DFT results

* CoW2 (space group I4/mcm): DFT (r2SCAN) atomic volume 13.9 Å^3/atom
* Zn4Mg2TeSSe4 (space group C2/m): PET-MAD-S 1.6 (machine-learned potential) atomic volume 19.9 Å^3/atom
* Ga2S2Se (space group Imm2): DFT (r2SCAN) atomic volume 22.9 Å^3/atom
* Cd2HgMgS4 (space group Pmm2): DFT (LDA) atomic volume 23.5 Å^3/atom
* AuAlSiSe4 (space group I-4): HSE12 atomic volume 24.2 Å^3/atom
* TaNbAsP (space group Pmm2): PET-OMAD-S (machine-learned potential) atomic volume 16.3 Å^3/atom
* GaAl3As2PSb (space group Pm), -0.5% biaxial strain in the (001) plane: DFT-PBEsol atomic volume 23.5 Å^3/atom
* Tl2YLaTe3S (space group Pm): DFT (r2SCAN) atomic volume 34.9 Å^3/atom
* AlIn2N3 (space group I-4m2), (001) plane strained biaxially by -0.75%: DFT-PBEsol atomic volume 13.5 Å^3/atom
* CsScC2S6 (space group R-3): DFT-PBEsol atomic volume 25.5 Å^3/atom
* titanium monosulfide (space group P-6m2): DFT (LDA) atomic volume 14.0 Å^3/atom [experiment: TiS (R-3m): volume = 14.86 Å³/atom (diffraction)]
* AuBO2 (space group Fmmm): DFT-PBEsol atomic volume 13.7 Å^3/atom
* CaGe (space group Cmcm), (001) plane strained biaxially by +3%: DFT-PBEsol atomic volume 25.1 Å^3/atom
* MoMg4TeO10 (space group Amm2): hybrid DFT (HSE06) atomic volume 12.0 Å^3/atom
* Ga3NAs2 (space group I-4m2), +1.5% biaxial strain in the (001) plane: DFT (LDA) atomic volume 18.3 Å^3/atom
* Ni5Sc (space group F-43m), (111) plane strained biaxially by +1.6%: DFT-PBEsol atomic volume 12.1 Å^3/atom [experiment: unstrained Ni5Sc (P6/mmm): volume = 12.34 Å³/atom (diffraction)]
* PNO (space group Cc), (001) plane strained biaxially by -1.5%: DFT-PBEsol atomic volume 12.4 Å^3/atom
* CoRh2Mo3 (space group P-6m2): DFT (r2SCAN) atomic volume 14.1 Å^3/atom
* tetragonal yttrium niobate (space group I4_1/a): DFT (r2SCAN) atomic volume 12.4 Å^3/atom [experiment: YNbO4 (C2/c): volume = 12.22 Å³/atom (diffraction)]
* Zn4MgSe2Te3 (space group I-4m2): SevenNet-l3i5 (machine-learned potential) atomic volume 27.9 Å^3/atom
* Ti2CO (space group R3m): N12 atomic volume 9.7 Å^3/atom
* fluorine (space group Fmmm), at a pressure of 2 GPa: HSE06+D3 (remark: doubtful: two programs disagree under rVV10) atomic volume 13.2 Å^3/atom
* RbIrSe2 (space group R-3m): PET-OMat-S+D3(BJ) (machine-learned potential) atomic volume 23.6 Å^3/atom
* ScAl2CNO (space group R-3m), +3% uniaxial strain along [11-20]: DFT (r2SCAN) atomic volume 11.3 Å^3/atom
* SbPO2F6 (space group P-1): rVV10 atomic volume 14.2 Å^3/atom
* B2 iron monosilicide, at a pressure of 6 GPa: DFT (LDA) atomic volume 9.7 Å^3/atom
* ZnHg3SeTe3 (space group Cm): PET-OMat-S (machine-learned potential) atomic volume 33.5 Å^3/atom
* Ca4MgCdPd4 (space group C2/m): hybrid DFT (HSE06) atomic volume 23.1 Å^3/atom
* CuPdAsSe (space group P4/nmm): MACE-MPA-0 (machine-learned potential) atomic volume 23.0 Å^3/atom
* GaLa2Se (space group R-3m): DFT (LDA) atomic volume 28.0 Å^3/atom
* NiNb4 (space group Fmmm): DFT (r2SCAN) atomic volume 16.5 Å^3/atom
* PbSnCs4Sb4 (space group I222): mBEEF atomic volume 49.9 Å^3/atom